Calculated properties

| Compound | Space group | Case | Method | Remark | Result | lab value |
|---|---|---|---|---|---|---|
| monoclinic MgZrTiO5 | #12 | - | SevenNet-l3i5 (machine-learned potential) | - | formation energy -3.06 eV atom⁻¹ | - |
| tetragonal Hf2WGa2 | #127 | (100) facet, 13.8 Å thick | v2-sregTM | - | average DOS within approximately ±0.2 eV of the Fermi level 0.841 states/eV per atom | - |
| orthorhombic Ir6Zn3Al2Ga | #65 | - | DFT-HSE06 | - | atomic volume 13.5 Å3/atom | - |
| tetragonal CaIr2GaSi | #129 | (100) facet, 4.1 Å thick | SCAN+rVV10 | doubtful: it includes the strain energy of another functional's geometry | surface energy per unit area 1.79 J m⁻² | - |
| tetragonal CaAgF4 | #88 | (110) facet, 8.1 Å thick | SevenNet-0+D3(BJ) (machine-learned potential) | doubtful: the cells may differ in a second way, such as a distortion that only some of them made, so their differences needn't come from the stated change | surface energy per unit area 0.45 J m⁻² | - |
| tetragonal Co3Cu | #123 | (110) facet, 3.5 Å thick | DFT-r2SCAN | - | average DOS within approximately ±0.2 eV of the Fermi level 0.852 states/eV per atom; spin polarization near the Fermi level -57.20 %; largest atomic spin magnetic moment 1.953 μ_B | - |
| Sb2Se2S | Cm | - | HSEsol | - | computed energy gap 0.77 eV | Sb2Se2S (alloy, Pnma): band gap = 1.25 eV (nanostructure, optical absorption) |
| monoclinic Bi6Se4S2Te3 | #8 | - | r2SCAN+D3(BJ) | - | directionally averaged hole effective mass (harmonic mean) 0.388 mₑ; E_mix (ref. Bi2Se2Te and Bi2S2Te, both R3m) 3.725 meV atom⁻¹ | - |
| cubic Laves phase PuAl2 | - | - | DFT-PBEsol | - | unit-cell edge length a 7.659 angstrom | a = 7.838 Å (Cu2Mg type, Pu-rich) |
| monoclinic BaSr3Cu2 | #12 | gold replacing copper (site 2 of 2), substitution level 1/12 | r2SCAN+D3(BJ) | - | average DOS within approximately ±0.4 eV of the Fermi level 0.854 states/eV per atom | - |
| Pd2AgTe4 | I41/amd | - | HISS | - | average DOS within approximately ±0.4 eV of the Fermi level 0.435 states/eV per atom | - |
| tetragonal Ba2CrO3F | #129 | (100) facet, 5.9 Å thick | PET-OMat-S (machine-learned potential) | - | surface energy per unit area 0.83 J m⁻² | - |
| TaPtS2Se2 | Cm | sheet, 2 layers | rVV10 | - | average DOS within approximately ±0.2 eV of the Fermi level 0.623 states/eV per atom | - |
| Ge2SnF8 | - | neutral tin-on-germanium antisite defect in a sheet, 33-atom supercell | vdW-DF2 | doubtful | CBM depth below vacuum 3.73 eV | - |
| orthorhombic Hg3SSeTe | #44 | phosphorus replacing sulfur, substitution level 1/5 | r2SCAN0 | - | computed E_gap (HOMO-LUMO) 0.000 eV | - |
| TiIrCuAl | F-43m | (110) surface, 10.7 Å film | DFT-HSE06 | doubtful: it includes the strain energy of another functional's geometry | surface energy per unit area 1.88 J m⁻² | - |
| AlB2-type ScB2 | - | - | DFT-HSE06 | - | average DOS within approximately ±0.4 eV of the Fermi level 0.218 states/eV per atom | - |
| monoclinic In3Ga3PSb5 | #8 | - | DFT-PBEsol | - | bulk modulus B0 50 GPa | - |
| tetragonal Sc2NiAg | #123 | (110) facet, 4.5 Å thick | DFT (LDA) | - | work function Φ 3.48 eV | - |
| SrMgPd2 | R-3m | - | DFT (LDA) | - | average DOS within approximately ±0.2 eV of the Fermi level 0.399 states/eV per atom; mean magnitude of the group velocity on the Fermi surface 6.177 10⁵ m/s | - |
| orthorhombic Mg2Cd3STe4 | #44 | - | DFT-HSE06 | - | atomic volume 32.3 Å3/atom | - |
| rhombohedral GaAl6P2As5 | #160 | neutral arsenic vacancy (site 1 of 5), supercell size: 42 atoms, reference: pure elements | DFT-PBEsol | - | E_f 3.30 eV | - |
| BaIrPtS5O | P1 | - | DFT-r2SCAN | - | magnetization M 0.11 μB per atom | - |
| tetragonal MgZr2Mo | #123 | (110) facet, 4.8 Å thick | DFT-r2SCAN | - | work function Φ 3.83 eV | - |